Calculated properties

[GGA-PBE] Zn3SO2 (Cmc2_1), (110) surface, 5.2 Å thick: mean nearest-neighbor separation = 1.993 Å, slab thickness d between the centres of the outermost atoms = 4.420 Å, minimum interatomic distance = 1.907 Å
[PET-OMAD-S (machine-learned potential)] Pd3Ag2CuSn2 (Pmm2): K_0 = 135 GPa
[GGA-PBEsol] NaSi2N3 (Cmc2_1), (110) surface, 14.3 Å thick: E_vac − E_VBM = 4.46 eV
[GGA-PBE] Ti6BSn2 (P-62m), gallium substitutional on tin (Ga_Sn), 1 out of 6: DOS near E_F (about ±0.4 eV) = 0.869 states/eV per atom
[r²SCAN] RuCoNiCu (I-4m2), (100) surface, 5.3 Å thick (remark: doubtful: it includes the strain energy of another functional's geometry): γ_surf = 2.62 J/m²
[PET-MAD-S 1.6 (machine-learned potential)] Cd2TeSe (P-4m2): polycrystalline shear modulus in the Voigt-Reuss-Hill approximation = 13.58 GPa, modulus of elasticity (Hill average) = 36.75 GPa, frequency of the highest optical mode at Γ in the computed cell = 165.2 cm-1, E_mix (ref. CdTe and CdSe, both F-43m) = 13.56 meV atom⁻¹, polycrystalline Poisson's ratio ν (Hill average) = 0.353, longitudinal sound speed in the polycrystalline material = 3.271 km s⁻¹
[r²SCAN] ε-Ag3Sn, (100) surface, 11.9 Å thick (remark: doubtful: it includes the strain energy of another functional's geometry): γ_surf = 0.64 J/m²
[r²SCAN] WS2 (P63/mmc), sheet, 1 layer: E_vac − E_VBM = 5.86 eV; vs lab value: WS2 (R3m): ionisation energy = 5.74 eV (film, 1 layer)
[LDA] ThAg2 (P6/mmm), (11-20) surface, 12.0 Å film: work function φ = 4.05 eV
[GGA-PBEsol] silver gallium oxide (P3m1): volume per atom = 13.2 A^3/atom; vs lab value: AgGaO2 (Pna21): volume = 13.59 Å³/atom (293 K, diffraction)
[LDA] InGaNAs (P3m1), (11-20) surface, 3.8 Å thick: E_vac − E_VBM = 5.58 eV
[PBE+D3(BJ)] InGaS2 (R3m), freestanding sheet, N = 4 layers: cleavage energy E_cl = 0.31 J/m²
[SevenNet-0 (machine-learned potential)] WGeSi (I4mm), gallium substitutional on germanium (Ga_Ge), 1 out of 9: substitution energy = -0.13 eV
[RPBE] Al4As3P (P-43m): ε(0) = 11.2
[MACE-MPA-0 (machine-learned potential)] NbSnS2Se2 (P3m1), neutral antisite tin on the selenium sublattice (Sn_Se) (next to 3 Nb), 24-atom simulation cell, with respect to the elemental phases (remark: doubtful: it includes the strain energy of another functional's geometry): formation energy E_f = 1.56 eV
[GGA-PBE] In3GaN4 (P3m1): calculated highest occupied to lowest unoccupied eigenvalue gap = 0.000 eV
[GGA-PBEsol] ScAg, (110) film, about 10 Å thick, with Zn for the outermost Sc: DOS near E_F (about ±0.2 eV) = 0.525 states/eV per atom
[r²SCAN] beta-cristobalite silicon dioxide (I-42d), nitrogen substitutional on oxygen (N_O), 1 out of 16: a = 4.958 Å, lattice parameter c = 7.410 Å, mean dopant–neighbour distance over the 2 closest atoms = 1.702 Å, ΔV_atom/V_atom = 1.117 %
[GGA-PBEsol] cubic strontium nickel tungstate (Fm-3m) (remark: doubtful): conduction-band effective mass = 0.65 m₀
[GGA-PBEsol] CoPtSi2 (Pmn2_1), neutral hydrogen interstitial (H_i), 32-atom simulation cell, with respect to the elemental phases: formation energy E_f = 0.47 eV
[GGA-PBEsol] Fe6CoPt (P4/mmm), neutral Pt vacancy, 32-atom cell: average outward breathing displacement of the defect's nearest neighbours = -0.147 Å, largest displacement magnitude among host-lattice atoms = 0.148 Å
[GGA-PBEsol] Mg3SeTe2 (Imm2), zinc substitutional on magnesium (Zn_Mg) (next to 1 Se and 3 Te), 1 out of 15: a = 4.422 Å, cell length b = 13.26 Å, lattice parameter c = 6.230 Å, mean dopant–neighbour distance over the 4 closest atoms = 2.602 Å, ΔV_atom/V_atom = -1.086 %
[GGA-PBEsol] Nb3VO8 (C222): calculated band gap = 0.00 eV
[optB88-vdW] ZrTiSi2 (Pmc21), (010) surface, 10.4 Å film (remark: doubtful: it includes the strain energy of another functional's geometry): γ_surf = 2.39 J/m²
[GGA-PBE] HfTiSi2 (P2_1/m), (010) surface, 7.4 Å thick: DOS near E_F (about ±0.2 eV) = 0.566 states/eV per atom
[revTPSS] rock-salt zirconium monocarbide (Fm-3m): DOS near E_F (about ±0.4 eV) = 0.158 states/eV per atom
[SevenNet-l3i5 (machine-learned potential)] rutile (titania), (110) surface, 6.5 Å thick: γ_surf = 0.28 J/m²; vs lab value: TiO2 (rutile, P42/mnm): mean surface energy = 2.2 J/m² (anhydrous surface)
[LDA] B2 PtAl: DOS near E_F (about ±0.2 eV) = 0.328 states/eV per atom
[r²SCAN] Sr3HfTi2O9 (P-3m1) (remark: doubtful: it includes the strain energy of another functional's geometry): E_form = -3.55 eV atom⁻¹
[GGA-PBEsol] YPdGe (F-43m), (110) surface, 4.5 Å thick (remark: doubtful: it includes the strain energy of another functional's geometry): γ_surf = 1.19 J/m²
[GGA-PBEsol] Si3Ge3N8 (C2): E_mix (ref. Ge3N4 and Si3N4, both I-43d) = 0.799 meV atom⁻¹
[r²SCAN] CaCH2O3Cl (C2/m), tellurium substitutional on chlorine (Te_Cl), 1 out of 4: a = 9.960 Å, cell length b = 7.328 Å, lattice parameter c = 6.952 Å, mean dopant–neighbour distance over the 2 closest atoms = 2.334 Å, ΔV_atom/V_atom = 4.038 %